Formula & Space group & System & lab value & Method & Remark & Result \\
\hline
Ga2AlSb3 & P3m1 & (11-20) slab, 8.6 Å film & - & PBEsol+D3(BJ) & doubtful: it includes the strain energy of another functional's geometry & surface formation energy 0.8 J m-2 \\
Si3GeSn2 & P3m1 & neutral Sn monovacancy (site 2 of 2), 24-atom cell & - & GGA-PBEsol & - & average DOS within approximately ±0.4 eV of the Fermi level 0.276 states/eV per atom \\
ordered W0.5Mo0.5Te0.5S1.5 & - & 2D sheet & - & GGA-PBE & doubtful & valence band maximum below the vacuum level 4.9 eV \\
Janus SnSSe & P3m1 & 2D sheet, 2 layers & SnSSe (alloy, P-3m1): band gap = 1.59 eV (nanostructure, diffuse reflectance) & HSE06@PBE & - & calculated electronic band gap 1.5 eV \\
InGaPAs & Pm & (010) surface, 18.3 Å film & - & GGA-PBE & doubtful: it includes the strain energy of another functional's geometry & surface formation energy 0.6 J m-2 \\
ZnO & P42/mnm & - & ZnO (zincite, P63mc): formation enthalpy = -348.3 kJ/mol, or -1.805 eV/atom (298 K) & GGA-PBEsol & - & E_form -1.5 eV/atom \\
ordered Sn0.5Ge0.5Se & Pmc2_1 & 2D sheet, 1 layer & - & rev-vdW-DF2 & doubtful & valence band maximum below the vacuum level 4.9 eV \\
Cd2Hg2MgZnTe6 & C2 & - & - & r²SCAN & - & orientationally averaged effective hole mass (harmonic average) 0.180 m0; enthalpy of mixing ΔH_mix from the Imm2 end members CdHgZnTe3 and CdHgMgTe3 0.281 meV per atom \\
LaCu2Pt3 & Cmmm & - & - & r²SCAN & - & average DOS within approximately ±0.4 eV of the Fermi level 0.399 states/eV per atom; enthalpy of mixing ΔH_mix from the P6/mmm end members LaCu5 and LaPt5 -148.6 meV per atom \\
WReS3Te & P2_1/m & - & - & r²SCAN+rVV10 & - & lattice parameter along the a axis 5.678 Å; lattice parameter b 3.200 Å; c-axis length 13.19 Å; crystal density 8.232 g/cc; ⟨d_NN⟩ 2.435 Å; β angle of the conventional unit cell 91.34 ° \\
molybdenum mononitride & P6_3/mmc & - & MoN (phase not stated): formation enthalpy = -17 kcal/mol & GGA-PBE & doubtful: it includes the strain energy of another functional's geometry & E_form -0.4 eV/atom \\
FeNi & Pm-3m & - & FeNi (P4/mmm): volume = 11.49 Å³/atom (diffraction) & MEAM (force field) & - & cell volume per atom 12 A^3/atom \\